{"compound": "CsPrS2", "space_group": "No. 166", "method": "HISS", "remark": "4f levels left out", "calculated bandgap energy Eg from HISS [eV]": 3.44, "calculated smallest vertical gap relative to the band gap Eg, both from HISS [eV]": 0.39}
{"compound": "Ba7B4S13", "space_group": "No. 15", "method": "HISS", "calculated bandgap energy Eg from HISS [eV]": 3.78, "calculated smallest vertical gap relative to the band gap Eg, both from HISS [eV]": 0.01}
{"compound": "CdZn4O5", "space_group": "I-4m2", "method": "HISS", "calculated bandgap energy Eg from HISS [eV]": 2.72, "calculated smallest vertical gap relative to the band gap Eg, both from HISS [eV]": 0.00}
{"compound": "Cu2CdSiSeS3", "space_group": "No. 8", "method": "HISS", "calculated bandgap energy Eg from HISS [eV]": 2.62, "calculated smallest vertical gap relative to the band gap Eg, both from HISS [eV]": 0.00}
{"compound": "BaIn2Se4", "space_group": "Fddd", "expt.": "band gap 2.62 eV (single crystal, 11 K, optical energy gap)", "method": "HISS", "calculated bandgap energy Eg from HISS [eV]": 3.04, "calculated smallest vertical gap relative to the band gap Eg, both from HISS [eV]": 0.00}
{"compound": "Ag2InGaO4", "space_group": "P-3m1", "method": "HISS", "calculated bandgap energy Eg from HISS [eV]": 2.57, "calculated smallest vertical gap relative to the band gap Eg, both from HISS [eV]": 1.09}
{"compound": "MgZnSe2", "space_group": "No. 115", "method": "HISS", "calculated bandgap energy Eg from HISS [eV]": 3.39, "calculated smallest vertical gap relative to the band gap Eg, both from HISS [eV]": 0.00}
{"compound": "BaTiN2", "space_group": "No. 129", "method": "HISS", "calculated bandgap energy Eg from HISS [eV]": 2.32, "calculated smallest vertical gap relative to the band gap Eg, both from HISS [eV]": 0.29}
{"compound": "pyrite-type MgSe2", "method": "HISS", "calculated bandgap energy Eg from HISS [eV]": 3.09, "calculated smallest vertical gap relative to the band gap Eg, both from HISS [eV]": 0.18}